Calculated properties

| crystal | space group | system | theory | atomic volume [Å^3/atom] | experiment |
|---|---|---|---|---|---|
| Fe4AlGeO8 | P213 | - | r²SCAN | 10.1 | - |
| Pb4Fe3ScO4(BO3)4 | P21/c | - | r2SCAN+U+rVV10 | 12.7 | - |
| KAl<sub>23</sub>O<sub>34</sub> | Amm2, No. 38 | - | HSE | 10.1 | - |
| L12 Fe<sub>3</sub>Pd | - | - | r²SCAN | 13.0 | volume = 13.91 Å³/atom (diffraction) |
| ScGa<sub>3</sub>N<sub>4</sub> | Pmn2<sub>1</sub>, No. 31 | - | r²SCAN | 12.1 | - |
| Cs<sub>2</sub>(O<sub>3</sub>)<sub>2</sub>(O<sub>2</sub>)Cl<sub>2</sub> | Cmmm, No. 65 | - | r²SCAN | 25.4 | Cs2(O3)2(O2)Cl2 (F-43m): volume = 21.01 Å³/atom (diffraction) |
| La<sub>4</sub>CuP<sub>4</sub>O | R-3m, No. 166 | - | r2SCAN+rVV10 | 21.6 | - |
| WGaSi | P4/nmm, No. 129 | - | r²SCAN | 15.3 | - |
| Fe<sub>3</sub>Ge<sub>2</sub>Si | P6/mmm, No. 191 | - | r²SCAN | 14.1 | - |
| Hf<sub>3</sub>TaSb<sub>4</sub> | R3, No. 146 | - | r²SCAN | 21.4 | - |
| Bi2NiHfO6 | R-3m | - | r2SCAN+U+rVV10 | 13.7 | - |
| AlMo2N5 | P-1 | - | r²SCAN | 14.1 | - |
| Li<sub>4</sub>SnTe<sub>4</sub> | Pnma, No. 62 | - | HSEsol | 28.3 | - |
| MgV<sub>2</sub>Se<sub>4</sub> | P-3m1, No. 164 | - | r2SCAN+rVV10 | 20.7 | - |
| Ni3P2 | P-3m1 | no spin | r2SCAN+rVV10 | 12.0 | - |
| InSi<sub>3</sub>N<sub>5</sub> | Pna2<sub>1</sub>, No. 33 | - | r²SCAN | 11.7 | - |
| LaWO<sub>5</sub> | P-1, No. 2 | - | r2SCAN+rVV10 | 12.6 | - |
| Cu<sub>2</sub>HfO<sub>3</sub> | C2/m, No. 12 | - | r²SCAN | 13.2 | - |
| NaSbO3 | Cmcm | - | r²SCAN | 11.8 | NaSbO3 (R-3): volume = 12.92 Å³/atom (diffraction) |
| Ti<sub>2</sub>AuGa | I-4m2, No. 119 | - | r²SCAN | 16.4 | - |
| YTiN | Cmm2, No. 35 | - | r²SCAN | 16.3 | - |
| Mn<sub>3</sub>Ru | Immm, No. 71 | - | r²SCAN | 13.8 | - |
| BaZrNbSe<sub>5</sub> | P1, No. 1 | - | r²SCAN | 29.2 | - |
| Nb<sub>3</sub>N<sub>2</sub> | P6<sub>3</sub>22, No. 182 | - | r²SCAN | 12.4 | - |